SbI3Cl8 in P-1, -0.5% uniaxial strain along [100]
functional: HSE06@PBE
calculated band gap: 1.80 eV

AlCo$_{2}$Ta in P4/mmm
functional: MACE-MPA-0 (machine-learned potential)
remark: doubtful: it relaxed to a cell whose proportions differ from the given one's by over 8%
lowest optical phonon at the zone centre (negative if imaginary): 105.1 cm⁻¹

InAg$_{3}$ in P$\bar{3}$m1, (0001) in-plane biaxial strain of +1.2%
functional: WC
calculated band gap: 0.00 eV

GeSi$_{2}$N$_{4}$ in Pm, (010) in-plane biaxial strain of -2.25%
functional: PBE
hole mass (harmonic mean over directions): 1.123 m_e
mean in-plane stress, positive in tension: -11.26 GPa

SiGe$_{9}$ in Imm2
functional: GFN1-xTB (tight binding)
volume: 24.1 Å³/atom

Pd$_{6}$Ge$_{2}$Si in P$\bar{6}$
functional: LDA
density of states within about 0.4 eV of the Fermi level: 0.238 states/eV per atom

TaBiPb$_{2}$O$_{6}$ in Amm2, (001) in-plane biaxial strain of +1.6%
functional: SevenNet-0 (machine-learned potential)
energy relative to the unstrained cell: 2.989 meV/atom
mean in-plane stress, positive in tension: 1.688 GPa

YGaAlN3 in P3m1
functional: LDA
calculated band gap: 0.95 eV

MgCu2-type Fe$_{2}$Sc
functional: PBEsol
density: 6.498 g/cm³
mean distance to the nearest neighbour: 2.558 Å
lattice constant a: 6.841 Å
mean distance from the Sc site to its 16 nearest neighbours: 2.868 Å
measured: a = 7.039 Å (diffraction)

Ga$_{4}$Cr in C2/m, (001) in-plane biaxial strain of +1%
functional: PBEsol
net moment: 0.00 μB/atom

Mo3VSe8 in Pmm2, +1.5% shear strain between [001] and [010]
functional: PBE+D3(BJ)
density of states within about 0.4 eV of the Fermi level: 0.284 states/eV per atom
energy relative to the unstrained cell: 0.289 meV/atom
shear stress: 0.315 GPa

SnHgCdS$_{4}$ in I$\bar{4}$
functional: PBE
lowest optical phonon at the zone centre (negative if imaginary): 47.55 cm⁻¹

LiNaGe$_{2}$ in C2
functional: PW91
density of states within about 0.4 eV of the Fermi level: 0.323 states/eV per atom

K$_{2}$TaCl$_{6}$ (potassium hexachlorotantalate(IV)) in Fm$\bar{3}$m
functional: SCAN
remark: doubtful: it includes the strain energy of another functional's geometry
energy of formation: -1.82 eV/atom
measured: formation enthalpy -1684 kJ/mol (powder, 298.15 K, National Bureau of Standards evaluation of thermochemical measurements)

Cd$_{2}$MgSe$_{3}$ in P3m1
functional: HSE06@PBE
calculated smallest direct gap: 1.732 eV

Mg2HfSiO6 in R3
functional: r2SCAN+D3(BJ)
elastic constant C33: 247.5 GPa
elastic constant C44: 94.23 GPa
Poisson's ratio (Hill average): 0.251
longitudinal speed of sound in a polycrystal: 7.255 km/s
transverse speed of sound in a polycrystal: 4.185 km/s
elastic Debye temperature: 645.9 K

CoMnP in P-62m, +0.75% uniaxial strain along [1-100]
functional: MACE-MPA-0 (machine-learned potential)
energy relative to the unstrained cell: 0.450 meV/atom
uniaxial stress, positive in tension: 1.703 GPa

Bi$_{2}$AuAgK$_{4}$ in C2/m
functional: LAK
mean electron mass: 0.22 m_e

Ni$_{2}$MoW in Pmm2, (100) in-plane biaxial strain of -0.8%
functional: LAK
volume: 13.3 Å³/atom

B$_{2}$NP in P$\bar{6}$m2
functional: LDA
mean electron mass: 0.08 m_e

BiLi$_{6}$KO$_{6}$ in R$\bar{3}$m
functional: PBE
lowest optical phonon at the zone centre (negative if imaginary): 78.66 cm⁻¹
mean electronic relative permittivity: 3.832
long-wavelength refractive index (mean over directions): 1.958

rock-salt germanium carbide
functional: r2SCAN+D3(BJ)
density of states within about 0.2 eV of the Fermi level: 0.387 states/eV per atom
mean Fermi velocity: 7.127 10⁵ m/s

Bi3GaTe6, sheet, on the lattice of Bi3SbTe6
functional: PBEsol
mean distance to the nearest neighbour: 2.948 Å
height between the outermost atoms: 7.419 Å
mean distance from the Ga site to its 6 nearest neighbours: 2.972 Å

HfSSe, two-dimensional (2D) nanosheet
functional: PBEsol
mean in-plane Young's modulus of the sheet: 74.66 N/m